Simulation summary

| Crystal | Symmetry | System | Functional | Remark | Result | expt. |
|---|---|---|---|---|---|---|
| TiRb3F7 | P4/mbm, #127 | +1% biaxial strain in the (001) plane | SevenNet-l3i5 (machine-learned potential) | - | strain-induced change in total energy 0.348 meV/atom; mean in-plane stress (negative in compression) 0.290 GPa | - |
| wurtzite carborundum | - | +1.5% biaxial strain in the (0001) plane | HSE06@PBE | - | calculated direct band gap 4.858 eV | unstrained SiC (3C, F-43m): smallest direct gap = 6.0 eV (298 K) |
| SnSiO4 | F222, #22 | -3% biaxial strain in the (001) plane, other dimensions held | DFT (PBE) | - | avg. NN distance rNN 1.724 Å; min. O–1NN distance 1.605 Å; longest O–X distance (X = first-shell neighbor) 1.964 Å | - |
| Sn2MoNbS8 | Pmm2, #25 | - | PBE+D3(BJ) | - | DOS near EF (about ±0.4 eV) 0.418 states/eV per atom | - |
| BiSbSe2Te | R3m | +1.2% biaxial strain in the (0001) plane | DFT-LDA | without LO-TO splitting | highest phonon wavenumber at q = 0 (without LO–TO splitting) 177 cm⁻¹ | unstrained BiSbSe2Te (R3m): highest zone-centre phonon = 186.6 cm⁻¹ (5 K, polarised Raman scattering) |
| SnPtSe4 | P2/m | - | PBE+D3(BJ) | - | V/N 22 Å³/atom | - |
| PdTeSe | P3m1, #156 | - | PET-MAD-S 1.6 (machine-learned potential) | doubtful: it includes the strain energy of another functional's geometry | formation energy -0.3 eV atom⁻¹ | - |
| HfZr5N6 | C2/m | - | PET-OMAD-S (machine-learned potential) | - | formation energy -2.0 eV atom⁻¹ | - |
| Sn2Li2O5 | Ccc2, #37 | +1% uniaxial strain along [010] | MACE-MPA-0 (machine-learned potential) | - | strain-induced change in total energy 0.303 meV/atom; uniaxial stress (tension positive) 0.629 GPa | - |
| silicon(IV) oxide (SiO2) | C2, #5 | -0.75% biaxial strain in the (001) plane | DFT (PBE) | - | longest Si–X distance (X = first-shell neighbor) 1.650 Å; relative change in the (001) interplanar spacing 0.557 % | - |
| SnCuAg2 | P21/m, #11 | - | DFT (r2SCAN) | - | lattice parameter a 4.911 Å; lattice constant b 4.565 Å; c lattice constant 6.184 Å; mass per unit volume 9.535 g/cm3; avg. NN distance rNN 2.754 Å; ∠(a, c) of the conventional cell 90.01 ° | - |
| AuLi3 | Fm-3m, #225 | - | PBE+D3 | - | V/N 14 Å³/atom | volume = 15.64 Å³/atom (diffraction) |
| L12 Pd3Co | - | on the lattice of Pd3Ir | SevenNet-l3i5 (machine-learned potential) | - | shear modulus (VRH average) 56.98 GPa; polycrystalline Young's modulus (Hill) 152.8 GPa; elastic modulus C11 202.1 GPa; elastic modulus C12 139.1 GPa; elastic modulus C44 84.74 GPa; νH 0.341 | - |
| ZrHfTe2Se2 | - | sheet, +1.6% biaxial strain in its plane | hybrid DFT (HSE06) | - | IP 5.1 eV | - |
| lanthanum orthoniobate (LaNbO4) | P-4m2, #115 | - | DFT (r2SCAN) | - | calculated bandgap 1.8 eV | LaNbO4 (monoclinic fergusonite, C2/c): band gap = 4.35 eV (powder, UV-vis diffuse reflectance) |
| Sb4Se3S3 | - | sheet | HSE06@PBE | doubtful | conduction band minimum below the vacuum level 3.6 eV | - |
| WSnLi2O6 | R3, #146 | - | HSE06@PBE | - | calculated bandgap 4.5 eV | - |
| CrZrHf2C4 | C2/m, #12 | - | DFT (PBE) | - | DOS near EF (about ±0.2 eV) 0.344 states/eV per atom; DOS spin polarization near EF 49.53 %; maximum local spin moment 1.828 μ_B | - |
| TiBi2MgO6 | R-3, #148 | -1.5% biaxial strain in the (0001) plane | SevenNet-0+D3(BJ) (machine-learned potential) | - | V/N 12 Å³/atom | - |
| Mn2YLaO6 | P-3m1, #164 | - | DFT (PBEsol) | - | lattice parameter a 3.681 Å; c lattice constant 11.15 Å; mass per unit volume 5.506 g/cm3; avg. NN distance rNN 1.989 Å | - |
| HfSSe | R3m, #160 | - | rev-vdW-DF2 | - | V/N 24 Å³/atom | - |
| SnPbSeTe | R3m | - | DFT-LDA | - | V/N 29 Å³/atom | - |
| In3GaP2Sb2 | R3m, #160 | - | SevenNet-l3i5 (machine-learned potential) | without LO-TO splitting | highest phonon wavenumber at q = 0 (without LO–TO splitting) 312 cm⁻¹ | - |
| ZrSnS4 | - | sheet | DFT (PBE) | - | calculated direct band gap 0.935 eV | - |